First-principles data

## CuCd2GaTe4 (I-4)
the RPA on the bulk modulus (on r2SCAN's orbitals) results
bulk modulus by the RPA: 51.8 GPa

## Sc₅PS₄ (No. 71)
the RPA on the bulk modulus (on r2SCAN's orbitals) results
bulk modulus by the RPA: 105 GPa

## LaNiSi (I41md)
the RPA on the bulk modulus (on r2SCAN's orbitals) results
bulk modulus by the RPA: 101 GPa

## ScZr3N4 (Pm-3m)
the RPA on the bulk modulus (on r2SCAN's orbitals) results
bulk modulus by the RPA: 253 GPa

## Sr₅Bi₂O₂ (No. 123)
the RPA on the bulk modulus (on r2SCAN's orbitals) results
bulk modulus by the RPA: 48.5 GPa

## CdSiP2 (I-42d)
the RPA on the bulk modulus (on r2SCAN's orbitals) results
bulk modulus by the RPA: 86.7 GPa
measured: bulk modulus = 97 GPa (chalcopyrite)

## Al4SiC4 (P63mc)
the RPA on the bulk modulus (on r2SCAN's orbitals) results
bulk modulus by the RPA: 175 GPa
measured: bulk modulus = 182 GPa (powder, 295 K, energy-dispersive synchrotron X-ray diffraction to 6 GPa)

## Sc₂AsO₂ (No. 139)
the RPA on the bulk modulus (on r2SCAN's orbitals) results
bulk modulus by the RPA: 99.2 GPa

## Al2SiO5 (Pnnm)
the RPA on the bulk modulus (on r2SCAN's orbitals) results
bulk modulus by the RPA: 154 GPa
measured: bulk modulus = 162 GPa (andalusite, 298 K, adiabatic, isotropic average)

## Ra₃CaN₂F₂ (No. 8)
the RPA on the bulk modulus (on r2SCAN's orbitals) results
bulk modulus by the RPA: 49.8 GPa

## Ag₂BeSiS₄ (No. 82)
the RPA on the bulk modulus (on r2SCAN's orbitals) results
bulk modulus by the RPA: 76 GPa

## Li₂AcIn (No. 225)
the RPA on the bulk modulus (on r2SCAN's orbitals) results
bulk modulus by the RPA: 39.7 GPa